At the LAK level, Cu$_{3}$Ba$_{2}$O$_{4}$Cl$_{2}$ [I4/mmm] shows a mean atomic volume of 19.9 Å³ per atom. Measurements on it find a volume of 19.10 Å³/atom (diffraction). At the PET-OMATPES (a learned potential that was trained on r2SCAN), at its own relaxed structure and not DFT's level, C14 Mn$_{2}$Sc [P6$_{3}$/mmc] shows a mean atomic volume of 16.8 Å³ per atom. At the optB86b-vdW level, t-Na$_{3}$PS$_{4}$ shows a mean atomic volume of 21.0 Å³ per atom. In the lab, it shows a volume of 21.44 Å³/atom (300 K, diffraction). At the PBE0 level, antiferroelectric KCN shows a mean atomic volume of 23.1 Å³ per atom. At the revTPSS level, antifluorite K2Se [Fm-3m] shows a mean atomic volume of 38.5 Å³ per atom. Experimentally, it has a volume of 37.69 Å³/atom (diffraction). At the DFT (PBEsol) level, skutterudite Ru$_{4}$LaP$_{12}$ shows a mean atomic volume of 15.2 Å³ per atom. At the BLYP level, Heusler MnCo$_{2}$Ge shows a mean atomic volume of 12.3 Å³ per atom. According to PBE+U, kagome-staircase V$_{2}$Ni$_{3}$O$_{8}$ has a mean atomic volume of 11.2 Å³ per atom. Experiment gives it a volume of 10.70 Å³/atom (299 K, diffraction). According to BLYP, NbAu2 [P6/mmm] has a mean atomic volume of 18.6 Å³ per atom. Measurements on it find a volume of 16.89 Å³/atom (diffraction). At the r2SCANh level, Li$_{2}$SO$_{4}$·H$_{2}$O [P2$_{1}$] shows a mean atomic volume of 10.2 Å³ per atom. As measured, it has a volume of 10.33 Å³/atom (diffraction). At the B3LYP level, InBr$_{3}$ [C2/m] (remark: it relaxed far from the starting structure) shows a mean atomic volume of 56.5 Å³ per atom. In experiments on InBr3 (C2/m), the volume is 30.33 Å³/atom (diffraction). According to HSEsol, α-Li$_{3}$BO$_{3}$ has a mean atomic volume of 8.4 Å³ per atom. When it is measured, the volume is 8.74 Å³/atom (diffraction).